Calculated properties

formula & space group & case & theory & remark & result & lab value \\
\hline
Pb5SnSe6 & P-3m1 & (11-20) in-plane biaxial strain of +2% & HSE06 hybrid DFT & - & lattice constant a 4.392 Å; lattice constant c 21.72 Å; density 7.583 g/cm³; mean distance to the nearest neighbour 3.074 Å; shortest distance from Sn to its first shell of neighbours 3.032 Å; longest distance from Sn to its first shell of neighbours 3.089 Å & - \\
RuAg2Cu3 & P3m1 & (0001) in-plane biaxial strain of -1.2% & r²SCAN-L & doubtful & net moment 0.12 μB/atom & - \\
UPt4Cu & F-43m & - & PET-OMat-S (machine-learned potential) & - & volume 17.5 Å³/atom & - \\
CSe2 & P-3m1 & - & MS0 & doubtful: it includes the strain energy of another functional's geometry & energy relative to the Pbcn structure 775.1 meV/atom & - \\
Sc5P4S & I4/mmm & at 3 GPa & HISS & - & calculated band gap 0.00 eV & - \\
CaMg3Hf4Co6 & Pm & - & HSE06 hybrid DFT & - & volume 16.3 Å³/atom & - \\
C18H10Br2N2O4 & P21/c & P = 0.5 GPa & DFT-LDA & - & volume 10.1 Å³/atom & C18H10Br2N2O4 (P21/c) at ambient pressure: volume = 11.87 Å³/atom (293 K, diffraction) \\
Sr3CoBi2O9 & P-3m1 & - & HSE06 hybrid DFT & - & calculated band gap 0.00 eV & - \\
Sr2AuZn3 & Imm2 & - & MACE-MPA-0 (machine-learned potential) & - & energy of formation -0.41 eV/atom & - \\
Ti4CrNi3 & P4/mmm & - & PET-OMat-S (machine-learned potential) & without LO-TO splitting & top optical phonon 300 cm-1 & - \\
Sc2Cu6Ge & C2/m & - & r2SCAN meta-GGA & - & shortest distance from Sc to its first shell of neighbours 2.741 Å; longest distance from Sc to its first shell of neighbours 3.431 Å & - \\
Mn2B & I4/mcm & +1.5% uniaxial strain along [100] & PET-OMAD-S (machine-learned potential) & - & energy relative to the unstrained cell 2.333 meV/atom; uniaxial stress, positive in tension 5.808 GPa & - \\
In3GaAs2Sb2 & Fmm2 & +0.75% biaxial strain in the (001) plane & WC & - & calculated band gap 0.00 eV & - \\
HfSiC2 & P-4m2 & - & r2SCAN meta-GGA & - & density 7.328 g/cm³; mean distance to the nearest neighbour 1.997 Å; lattice constant a 3.301 Å; lattice constant c 4.797 Å; mean distance from the Hf site to its 4 nearest neighbours 2.139 Å & - \\
HfPt2Se5Te & P3m1 & (0001) in-plane biaxial strain of +0.75% & rVV10 & - & calculated band gap 0.00 eV & - \\
Mn2FeAs & F-43m & - & DFT (PBEsol) & - & bulk modulus 236 GPa & - \\